CuGaSe₃Zn (space group Cm, monoclinic) by r²SCAN+rVV10 => volume 21.9 Å³ per atom
Li2CdSn (space group Fm-3m) by r²SCAN+rVV10 => volume 18.3 Å³ per atom
rhombohedral Al4C3 (space group R-3m) by rev-vdW-DF2 => volume 11.6 Å³ per atom [expt.: volume 11.42 Å³/atom (diffraction)]
BaBi₂Ga (space group C2/c, monoclinic) by r²SCAN+rVV10 => volume 32.6 Å³ per atom